PbSn₃O₄ (Cm) by LDA -> cell volume per atom 16.8 A^3/atom
HfMoN₂ (P3̄m1) by PET-OMat-S (machine-learned potential) -> cell volume per atom 11.0 A^3/atom
KLiNb₂O₆ (R3m), (0001)-plane biaxial strain: -1.6% by PBE -> cell volume per atom 16.6 A^3/atom
Ta₅Nb₂Ru₇ (P4/mmm) by PBEsol -> cell volume per atom 15.6 A^3/atom
EuCo₂Al₉ (P6/mmm), +1.5% uniaxial deformation along [11̄00] by PBE -> cell volume per atom 17.5 A^3/atom [observed: unstrained EuCo2Al9 (P6/mmm): volume = 17.40 Å³/atom (293 K, diffraction)]
Ta₃VO₈ (P2/m), (001)-plane biaxial strain: +2% by PBE -> cell volume per atom 11.9 A^3/atom
InGaO₃ (R32) by PBE -> cell volume per atom 11.6 A^3/atom [observed: InGaO3 (P63/mmc): volume = 11.42 Å³/atom (diffraction)]
CdHgSSe (P3m1) by PBEsol -> cell volume per atom 27.3 A^3/atom
In₃AlSb₄ (Pmm2) by PBE -> cell volume per atom 34.8 A^3/atom
IrNiSi2 (P4mm) by PET-OMat-S (machine-learned potential) -> cell volume per atom 12.9 A^3/atom
InGaAlAs₃ (P3m1) by PBEsol -> cell volume per atom 24.6 A^3/atom
Zn₂HgS₂Se (P3m1) by LDA -> cell volume per atom 21.3 A^3/atom
rhombohedral Sb₂Se₃ by PBE+D3(BJ) -> cell volume per atom 26.2 A^3/atom [observed: Sb2Se3 (Pnma): volume = 27.09 Å³/atom (diffraction)]
Hg5Se2Te3 (R3m) by PBE -> cell volume per atom 34.3 A^3/atom
Bi₂Se (P3̄m1), (101̄0)-plane biaxial strain: +2% by r2SCAN -> cell volume per atom 32.4 A^3/atom
TaMo3N4 (P2/m), +0.75% uniaxial strain along [001] by r2SCAN -> cell volume per atom 10.2 A^3/atom
Hf2WMo3N6 (P3m1), -1.6% uniaxial strain along [0001] by PBEsol -> cell volume per atom 10.3 A^3/atom
Cd₃ZnS₄ (P4̄3m), P = 6 GPa by PET-MAD-S 1.6 (machine-learned potential) -> cell volume per atom 21.9 A^3/atom
MgZnO2 (P-3m1) by PBEsol -> cell volume per atom 9.5 A^3/atom
cubic InN by AM05 -> cell volume per atom 15.8 A^3/atom [observed: InN (P63mc): volume = 15.39 Å³/atom (diffraction)]
AgIn₂ (R3m) by PBE -> cell volume per atom 23.9 A^3/atom [observed: AgIn2 (I4/mcm): volume = 22.17 Å³/atom (diffraction)]
Cs₂FeGaS₄ (C2) by LDA -> cell volume per atom 27.3 A^3/atom
Co3PtSi4 (R3) by r2SCAN+rVV10 -> cell volume per atom 11.4 A^3/atom
Cd₃Se₂Te (P3m1), (0001)-plane biaxial strain: +2% by r2SCAN -> cell volume per atom 31.6 A^3/atom